Computed values

In the lab, Al0.5Ga1.5O3 (alloy, monoclinic beta, C2/m) shows a band gap of 5.15 eV (film, XPS energy loss onset).
Q: What does HSE06@PBE give for an In substitutional on Al (In_Al) in ordered Al0.5Ga1.5O3 in R3 (1 in 4)?
A: The calculated largest gap near EF is 4.656 eV and the calculated highest occupied to lowest unoccupied eigenvalue gap is 4.656 eV.

Task: estimate the r²SCAN result for Ga3AlSbAs3 in R3m.
Answer: volume per atom 24.3 Å^3/atom

Q: What does LDA give for a Si substitutional on B (Si_B) (site 1 of 2) in GaB2As3 in P3m1 (1 in 8) (remark: doubtful: it includes the strain energy of another functional's geometry)?
A: The substitution energy E_sub is 0.70 eV.

Q: What does PBEsol give for ordered Hg0.5Zn0.5Se in P63mc?
A: The lowest optical-branch frequency at the BZ center (negative for an imaginary mode) is 21.61 cm^-1.

Task: estimate the PET-OMAD-S (machine-learned potential) result for ordered Sc0.25In0.75N in Pm-3m.
Answer: volume per atom 12.3 Å^3/atom

Q: What does PBEsol give for Pb4Pd in Ccce?
A: The unit-cell edge length a is 6.705 Å, the b lattice parameter is 12.18 Å, the cell parameter along the c axis is 6.563 Å, the density ρ is 11.59 g/cc, the nearest-neighbor distance averaged over all atoms is 2.860 Å and the shortest interatomic distance d_min is 2.860 Å.

Q: What does r²SCAN give for a Mg substitutional on Ag (Mg_Ag) in chalcopyrite silver indium selenide in I-42d (1 in 8)?
A: The substitution energy E_sub is -1.38 eV.

Task: estimate the LDA result for Si3GeSn2 in P3m1 (remark: doubtful).
Answer: electronic DOS in a window of about ±0.4 eV centered on the Fermi energy 0.230 states/eV per atom

Q: What does PBE give for a P substitutional on O (P_O) (next to 5 Ca and 1 Cd) in CdCa3O4 in Cmmm (1 in 16) (remark: doubtful: it includes the strain energy of another functional's geometry)?
A: The substitution energy E_sub is 6.52 eV.

Task: estimate the r2SCAN+rVV10 result for a P substitutional on S (P_S) in WNbS2Te2 in P-6m2 (12.5% P).
Answer: unit-cell edge length a 3.349 Å, cell parameter along the c axis 13.53 Å, average distance from the dopant site to its 3 nearest neighbors 2.456 Å and per-atom volume change ΔV/V0 -0.491 %

Q: What does PBEsol give for a (11-20)-oriented surface of Al3PAs2 in P3m1 (5.9 Å film)?
A: The calculated energy gap is 0.26 eV.

Q: What does LDA give for a (110)-oriented surface of B2 rubidium bromide (11.5 Å film)?
A: The ionization potential (IP) is 5.44 eV.